Simulation summary

Sn2SrCaO6 (P4/mmm, #123), pressurized to 6 GPa by PBEsol => lattice constant a 3.993 Å, lattice constant c 7.984 Å, density 6.016 g/cm³, mean distance to the nearest neighbour 2.157 Å, shortest distance from Sr to its first shell of neighbours 2.823 Å, longest distance from Sr to its first shell of neighbours 2.847 Å
Ba2Ag2PBi (P-6m2), -0.75% biaxial strain in the (11-20) plane by PET-MAD-S 1.6 (machine-learned potential) => volume 29 Å³ per atom
Cs4BiTaF12 (P-3m1) by PET-MAD-S 1.6+D3(BJ) (machine-learned potential) => formation energy -3.2 eV per atom
TaW5N6 (Pm), +1.6% biaxial strain in the (001) plane by PBE => volume 11 Å³ per atom
ordered In0.2Ga0.8Sb (R3m, #160) by LDA => volume 29 Å³ per atom
AlB2-type scandium diboride by PBEsol => volume 10 Å³ per atom [lab value: volume = 10.08 Å³/atom (diffraction)]
Sn2Cu3Ni3 (R-3m, #166) by PBE (remark: without LO-TO splitting) => highest zone-center phonon frequency 218 cm⁻¹
BiInSb4Se6Te3, 2D sheet, +4.8% in-plane biaxial strain by PBEsol (remark: doubtful) => ionization potential 5.6 eV
Sn2GeSe6, 2D sheet by PBE => ionization potential 5.9 eV
ordered GeS0.5Se0.5, 2D sheet, +4.8% in-plane biaxial strain by PBE => lowest optical phonon at the zone centre (negative if imaginary) 77.72 cm⁻¹
NbPbO3 (Pm-3m, #221) by r2SCAN => bulk modulus 195 GPa
4H-carborundum (P63mc, #186), uniaxially strained by +1.6% along [1-100] by GFN1-xTB (tight binding) => computed band gap 2.4 eV [lab value: unstrained SiC (4H, P63mc): band gap = 3.27 eV (indirect)]
PdLi (P-6m2, #187), -1.5% (10-10) biaxial strain by PBEsol => lattice constant c 4.080 Å, density 7.120 g/cm³, mean distance to the nearest neighbour 2.568 Å, shortest distance from Pd to its first shell of neighbours 2.568 Å, longest distance from Pd to its first shell of neighbours 2.753 Å, strain normal to the (10-10) plane 1.063 % [lab value: unstrained PdLi (P-6m2): a = 2.751, c = 4.227 Å (diffraction)]
RuRh2CoAl4 (P4mm), -2.25% biaxial strain in the (001) plane by r2SCAN => density of states within about 0.2 eV of the Fermi level 0.254 states/eV per atom, energy relative to the unstrained cell 17.16 meV/atom, mean in-plane stress, positive in tension -9.858 GPa
AlBNP (P3m1), -3% biaxial strain in the (0001) plane by PBEsol => mean electron effective mass 0.41 electron masses
Ni2FeMnP2 (Pmn21, #31) by PET-OMat-S (machine-learned potential) (remark: without LO-TO splitting) => highest zone-center phonon frequency 420 cm⁻¹
WNb (P4/mmm, #123), at the lattice parameters of NbRu by LDA => density of states within about 0.2 eV of the Fermi level 0.536 states/eV per atom, mean Fermi velocity 9.023 10⁵ m/s
Ga2AlAsSb2 (Imm2) by LDA => volume 26 Å³ per atom
strontium digallide (P6/mmm, #191), uniaxially strained by -3% along [1-100] by PET-MAD-S 1.6 (machine-learned potential) (remark: without LO-TO splitting) => highest zone-center phonon frequency 244 cm⁻¹
GaLu2Mg (Fm-3m, #225) by MACE-MPA-0 (machine-learned potential) => lowest optical phonon at the zone centre (negative if imaginary) 75.67 cm⁻¹
dicalcium germanide (Pnma, #62), -1.5% equibiaxial strain in (001), other strain components zero by r2SCAN => mean distance to the nearest neighbour 3.015 Å, shortest distance from Ge to its first shell of neighbours 2.969 Å, longest distance from Ge to its first shell of neighbours 3.527 Å
Al2GaInO6 (Cm, #8), +4.5% equibiaxial strain in (100), other strain components zero by HSE06@PBE => computed band gap 3.8 eV
Zr2Si3C3Sn2 (P3m1, #156), pressurized to 4 GPa by r2SCAN+rVV10 => density of states within about 0.2 eV of the Fermi level 0.484 states/eV per atom
AlBNSb (P-6m2) by PBE+D3 (remark: doubtful) => density of states within about 0.2 eV of the Fermi level 0.024 states/eV per atom